Computed values

In2GaSe2S, sheet, +0.75% uniaxial strain along a shortest lattice vector
functional: HSE06@PBE
calculated band gap: 2.36 eV

Zr<sub>2</sub>Au in I4/mmm
functional: DFT (PBEsol)
volume: 20.5 Å³/atom
experimental value: volume = 20.52 Å³/atom (diffraction)